Simulation summary

Calculations on AgLiSc2Se4 in #46 with HSE yield a calculated smallest direct gap of 1.551 eV and an orientationally averaged effective hole mass (harmonic average) of 0.588 m_0.
With HSE, we obtain for Mg2O3Sr in #71 (lattice fixed to that of BaMg2O3) a calculated smallest direct gap of 4.534 eV and an orientationally averaged effective hole mass (harmonic average) of 0.911 m_0.
With DD-RSH-CAM, we obtain for O2Si in #14 ((100) plane strained biaxially by -0.75%) a calculated smallest direct gap of 10.98 eV. Experiment gives unstrained O2Si (P42/mnm) an optical gap of 8.75 eV (single crystal, 290 K, optical absorption threshold).
With HSE, we obtain for Ge2As2Te5 in P-3m1 (+1% uniaxial strain along [0001]) a calculated smallest direct gap of 0.649 eV.
Calculations on Bi2SSe2 in #160 with r2SCAN+rVV10 yield a calculated smallest direct gap of 0.845 eV.
Calculations on AlGeO6Ta in #102 (uniaxial [001] strain of +3%, laterally clamped) with HSE yield a calculated smallest direct gap of 3.560 eV, a total energy per atom referenced to zero strain of 13.83 meV/atom and a stress along the uniaxial loading direction (positive for tension) of 14.80 GPa.
Calculations on CClN in #59 with HISS yield a calculated smallest direct gap of 8.020 eV.
Calculations on Ba2Cu2La2S3Se3 in #6 with r²SCAN yield a calculated smallest direct gap of 1.031 eV.
Calculations on N2O in #62 (+1.12% shear, axes [001] and [100]) with HSE06+D3 yield a calculated smallest direct gap of 7.726 eV, a total energy per atom referenced to zero strain of 0.020 meV/atom and a shear stress component of 0.041 GPa.
Calculations on Lu2Si2O7 in C2/m with r2SCAN50 yield a calculated smallest direct gap of 9.848 eV. Measurements on it find an optical gap of 7.15 eV (10 K, exciton peak in synchrotron VUV luminescence excitation).
Calculations on C5H9Cl4Hg2NO2 in #1 with Hartree-Fock yield a calculated smallest direct gap of 12.38 eV.
With DFT-LDA, we obtain for GeHgSe4Sr in #40 (at 1 GPa) a calculated smallest direct gap of 1.020 eV. Measurements on GeHgSe4Sr (Ama2) at ambient pressure find a band gap of 2.42 eV (powder).
Calculations on Bi2K2Rb2Zn in #166 with HSE yield a calculated smallest direct gap of 0.989 eV and an orientationally averaged effective hole mass (harmonic average) of 1.258 m_0.
With HSE, we obtain for N2SiZn in #160 (lattice fixed to that of ZnGeN2) a calculated smallest direct gap of 1.464 eV.
With HSE, we obtain for Hf2Mg2O8Sn in #12 a calculated smallest direct gap of 5.588 eV.
Calculations on monoclinic BaBiO3 in #12 (+5.4% shear, axes [010] and [100]) with GGA-PBEsol (remark: doubtful: the gap is so narrow that the bands may be crossed or inverted) yield a calculated smallest direct gap of 0.884 eV.
Calculations on thiourea (CH4N2S) in Pnma (at 2 GPa) with HSE06+D3 yield a calculated smallest direct gap of 4.438 eV.
With HSE, we obtain for CaCd2SSe2 in Imm2 a calculated smallest direct gap of 2.279 eV, a polycrystalline shear modulus in the Voigt-Reuss-Hill approximation of 11.11 GPa, a Hill Young's modulus E_H of 30.88 GPa, a ν_VRH of 0.390, a polycrystalline P-wave velocity of 3.808 km/s and a shear sound speed (polycrystalline) of 1.620 km/s.
Calculations on C5N4 in #161 with DD-r2SCANH yield a calculated smallest direct gap of 10.12 eV.
Calculations on sillimanite (Al2O5Si) in #62 with HSE yield a calculated smallest direct gap of 7.257 eV and a median optical transition energy E_med of 15.19 eV. In experiments on it, the band gap is 9.1 eV (single crystal, XPS valence edge plus core-level electron energy loss onset).
Calculations on MgPbSe3Zn in #186 (at 6 GPa) with HSE yield a calculated smallest direct gap of 1.998 eV and an orientationally averaged effective hole mass (harmonic average) of 0.512 m_0.
With HSE06+D3, we obtain for C4H9PO4Se in #7 a calculated smallest direct gap of 5.106 eV.
With DFT-LDA, we obtain for MgPbSe2 in I-42d a calculated smallest direct gap of 1.614 eV.
With HSE, we obtain for In3La2S6Y in #12 ((010) plane strained biaxially by +0.75%) a calculated smallest direct gap of 2.296 eV, an orientationally averaged effective hole mass (harmonic average) of 0.338 m_0, a total energy per atom referenced to zero strain of 0.699 meV/atom and an average in-plane stress (σ_xx + σ_yy)/2 (tensile > 0) of 0.613 GPa.